crystal & space group & case & expt. & theory & theoretical Eg [eV] \\
\hline
SnGeSi₄N₈ & Pm, No. 6 & -0.5% biaxial strain in the (001) plane & - & DFT-PBE & 2.63 \\
Mo₄SSe₇ & P3m1, No. 156 & -0.5% biaxial strain in the (0001) plane & - & PBE+D3(BJ) & 0.58 \\
HfSnO₄ & F4̄3m, No. 216 & - & - & HSE06@PBE & 5.45 \\
LaScO3 & P3m1 & at 16 GPa & LaScO3 (Pnma) at ambient pressure: band gap 6.0 eV (onset of optical conductivity) & GW (G₀W₀@PBE) & 5.51 \\